Simulation summary

DFT-PBEsol run on Mg2Pt2B (P4/mbm, #127) finished: V/N = 14.8 A^3/atom
DFT (r2SCAN) run on ordered HoTa0.5Nb0.5C2 (Imma, #74) finished: V/N = 13.0 A^3/atom
vdW-DF3-opt2 run on CuI (P63/mmc, #194) finished: V/N = 28.4 A^3/atom [experiment: CuI (F-43m): volume 29.08 Å³/atom (diffraction)]
r2SCAN+rVV10 run on PbSnF4 (P2/c) finished: V/N = 16.1 A^3/atom
DFT (r2SCAN) run on AgAsS2 (C2/c) finished: V/N = 20.6 A^3/atom [experiment: AgAsS2 (R-3): volume 21.44 Å³/atom (diffraction)]
vdW-DF-cx run on Ge2TeI2 (R3m, #160) finished: V/N = 31.5 A^3/atom
DFT (r2SCAN) run on CsYCdSe3 (Cmcm, #63) finished: V/N = 32.1 A^3/atom [experiment: volume 30.91 Å³/atom (153 K, diffraction)]
DFT (r2SCAN) run on BaIrSn3 (I4mm, #107) finished: V/N = 26.6 A^3/atom
DFT (r2SCAN) run on Rb3(N3)Cl2 (C2/m, #12) finished: V/N = 29.2 A^3/atom
r2SCAN+rVV10 run on Zn2TiSnO6 (R3) finished: V/N = 10.7 A^3/atom
r2SCAN+rVV10 run on BaZn2Sb2 (I4/mmm, #139) finished: V/N = 27.2 A^3/atom
r2SCAN+rVV10 run on Na2AgVSe4 (Pc) finished: V/N = 25.0 A^3/atom
r2SCAN+rVV10 run on TaSF3 (Immm, #71) finished: V/N = 16.9 A^3/atom
r2SCAN+rVV10 run on Li4Zn7Sn3P10 (C2, #5) finished: V/N = 18.9 A^3/atom
DFT (r2SCAN) run on RbIrSn2 (Cmcm, #63) finished: V/N = 28.8 A^3/atom
DFT (r2SCAN) run on Zr3HgN (Pm-3m, #221) finished: V/N = 18.0 A^3/atom
rVV10 run on Pb2Al2Te5 (P-3m1, #164) finished: V/N = 35.4 A^3/atom
r2SCAN+rVV10 run on LaInI4 (Amm2, #38) finished: V/N = 41.0 A^3/atom
DFT (r2SCAN) run on WC (P63/mmc) finished: V/N = 10.3 A^3/atom [experiment: WC (P-6m2): volume 10.32 Å³/atom (diffraction)]
r2SCAN+D3 run on XeCl2 (Ibam) finished: V/N = 39.8 A^3/atom
DFT (r2SCAN) run on MgBeF4 (Cmcm, #63) finished: V/N = 10.5 A^3/atom
DFT (r2SCAN) run on Ni3Pd3Ge2As (P-62m, #189) finished: V/N = 13.4 A^3/atom
DFT-PBEsol run on AgSn3P4 (Pm-3m, #221) finished: V/N = 19.8 A^3/atom
DFT (r2SCAN) run on Hg3ZnS2Cl4 (P63mc) finished: V/N = 25.7 A^3/atom